First-principles data

[r2SCAN] Y2In2GaN5 in R-3m, on the lattice of Sc2In2GaN5: mean distance to the nearest neighbour = 2.238 Å, mean distance from the Y site to its 6 nearest neighbours = 2.299 Å
[PBEsol] Ag₂HgSnS₃Se in Cm, No. 8: lowest optical phonon at the zone centre (negative if imaginary) = 23.68 cm⁻¹
[r²SCAN+SOC] WMo₂Al in P4₂/mmc, No. 131: volume = 15 Å³ per atom
[HSEsol] m-gallium telluride, uniaxially strained by +4.5% along [010]: calculated smallest direct gap = 1.209 eV [experiment: unstrained GaTe (C2/m): band gap 1.65 eV (room-temperature photoluminescence peak)]
[PBEsol] scandium bromide in Pm3̄m, No. 221 (remark: without LO-TO splitting): highest zone-center phonon frequency = 174 cm⁻¹
[HISS] SrAg₂PbS₄ in I4̄2m, No. 121 (remark: doubtful: the cells may differ in a second way, such as a distortion that only some of them made, so their differences needn't come from the stated change): volume = 23 Å³ per atom
[r2SCAN] cuprite cuprous oxide, shear strain of +1.5% between the [110] and [001] directions (remark: without LO-TO splitting): highest zone-center phonon frequency = 648 cm⁻¹ [experiment: unstrained Cu2O (cuprite, Pn-3m): highest zone-centre phonon 605 cm⁻¹ (single crystal, infrared reflectance with Kramers-Kronig transformation)]
[SevenNet-0 (machine-learned potential)] Li3AgSn2O6 in P21: shear modulus (Hill average) = 18.79 GPa, Young's modulus (Hill average) = 50.69 GPa, Poisson's ratio (Hill average) = 0.349, longitudinal speed of sound in a polycrystal = 4.226 km/s, transverse speed of sound in a polycrystal = 2.038 km/s, elastic Debye temperature = 282.1 K
[r²SCAN+SOC] Ti₄Ga₃Si₅ in Cm, No. 8: density of states within about 0.4 eV of the Fermi level = 0.415 states/eV per atom
[PBEsol] YInGa in P3m1, on the lattice of LaInGa: density of states within about 0.2 eV of the Fermi level = 0.431 states/eV per atom, mean Fermi velocity = 5.711 10⁵ m/s
[PET-OMat-S (machine-learned potential)] zinc molybdate in I4₁/a, No. 88, at 8 GPa: volume = 11 Å³ per atom [experiment: ZnMoO4 (P-1) at ambient pressure: volume 14.27 Å³/atom (diffraction)]
[LDA] YCoAl₅ in P4/mmm, No. 123, uniaxial ε_[100] = +3%, ε_⊥ = 0: density of states within about 0.2 eV of the Fermi level = 0.283 states/eV per atom
[HSE06] AuCd₂AlSe₄ in I4̄2m, No. 121, cell parameters taken from AgCd₂AlSe₄ (remark: without LO-TO splitting): highest zone-center phonon frequency = 341 cm⁻¹
[r2SCAN] CsCaAs in P4/nmm, No. 129: mean electron effective mass = 0.34 electron masses
[r2SCAN] TiSi₄C₅ in I4̄m2, No. 119 (remark: without LO-TO splitting): highest zone-center phonon frequency = 900 cm⁻¹
[PBEsol] CrCo₅ in Cmmm, No. 65 (remark: doubtful): net magnetic moment = 0.6 μB per atom